Calculated properties

| formula | symmetry | method | remark | formation energy from the elements [eV per atom] | experimental value |
|---|---|---|---|---|---|
| La2Zn17 | R-3m | PBEsol | - | -0.27 | formation enthalpy = -473.2 kJ/mol (powder, 298 K, solution calorimetry in liquid tin) |
| ordered Cs0.75Rb0.25O2 | C2 | LDA | doubtful: it includes the strain energy of another functional's geometry | -1.22 | - |
| YbCu2 | Fd-3m | PBEsol | doubtful: two programs disagree under PBEsol | -0.26 | - |
| Sr2In2Se5 | Ima2 | SevenNet-0 (machine-learned potential) | - | -1.17 | - |
| U2Cr3Si | P63/mmc | r2SCAN | - | 0.07 | - |
| ordered Ta0.25Nb1.75N | P3m1 | r2SCAN | - | -0.92 | - |
| Z-phase TaCrN | - | LDA | doubtful: it includes the strain energy of another functional's geometry | -1.04 | - |
| Pb2CoNbO6 | Fm-3m | r2SCAN | - | -1.87 | - |
| MnZnB | Cmmm | HSE06 | doubtful: it relaxed to a cell whose proportions differ from the given one's by over 8% | 0.09 | - |
| Sr2Mg2SiGa | P21/m | OFR2 | doubtful: it includes the strain energy of another functional's geometry | -0.40 | - |
| CsInSe2 | C2/c | SOGGA | - | -0.86 | - |
| MnCoGe | P63/mmc | PBEsol | - | -0.23 | - |
| Ti4Pt2Si3Ge | Amm2 | r2SCAN | - | -0.88 | - |
| Cs2HfClBr5 | I4mm | r2SCAN | - | -2.10 | - |
| NbWTi2O8 | C222 | LAK | doubtful: it includes the strain energy of another functional's geometry | -2.76 | - |
| Pt4Ni3PdAu4In4 | I4mm | HSE06 | - | -0.24 | - |
| AuRhGeS4 | Imma | HSE06 | doubtful: it includes the strain energy of another functional's geometry | -0.42 | - |
| Pb2ZnTcO6 | I4/m | r2SCAN | doubtful: a missing or small moment may come from starting with too little spin, or none | -1.45 | - |
| Ag3In2Sn3 | R-3m | MS0 | doubtful: it includes the strain energy of another functional's geometry | 0.05 | - |
| Cu3AsS3Se | Amm2 | vdW-DF2 | doubtful: it includes the strain energy of another functional's geometry | -0.20 | - |
| Cs5HF4 | C2/m | r2SCAN | - | -2.35 | - |
| Mg2CuScS4 | I-42m | LDA | doubtful: it includes the strain energy of another functional's geometry | -1.35 | - |
| YAgSe2 | P-421m | PBEsol | - | -1.23 | - |
| Co5Pd | P-3m1 | PBEsol | - | 0.09 | - |
| Bi2Se5 | C2/m | r²SCAN+D3(BJ) | doubtful: it includes the strain energy of another functional's geometry | -0.11 | - |
| AuCu4Ag2In2 | C2/m | HSE06 | - | -0.05 | - |
| Pd2AuAl | P4/mmm | SCAN | doubtful: it includes the strain energy of another functional's geometry | -0.71 | - |
| CrAs3Se6S2 | C2/m | r²SCAN+rVV10 | - | -0.22 | - |
| La5Ag4Al | P4/mmm | OFR2 | doubtful: it includes the strain energy of another functional's geometry | -0.27 | - |
| MnCo3Al2 | P4/mmm | PBEsol | - | -0.41 | - |
| Ba2C2Cl | C2/c | SG4 | doubtful: it includes the strain energy of another functional's geometry | -0.71 | - |
| Na2AlH5 | P4/mmm | HSE06 | - | -0.17 | - |